Crystal; Space group; System; Method; Cell volume per atom [Å³/atom]; lab value
ordered Cs3AuI0.5Br1.5; C2, #5; -; r²SCAN; 50.4; -
V2InLuO8; I-4, #82; -; r²SCAN-L; 11.3; -
half-Heusler IrNbGe; -; -; PET-MAD-S 1.6 (machine-learned potential); 18.1; IrNbGe (Pnma): volume 15.52 Å³/atom (diffraction)
PtIn2; Fm-3m; -; HSE; 21.9; volume 21.48 Å³/atom (diffraction)
In2AgLiSe3S; P1, #1; -; r²SCAN; 26.3; -
LaPdGaSi; R3m; -; optB88-vdW; 20.9; -
PbNa2I4; Cmmm, #65; -1.2% isotropic strain within the (001) plane; PET-OMat-S (machine-learned potential); 40.0; -
ordered CrS1.5Se0.5; P3m1, #156; P = 6 GPa; LDA+U; 14.5; -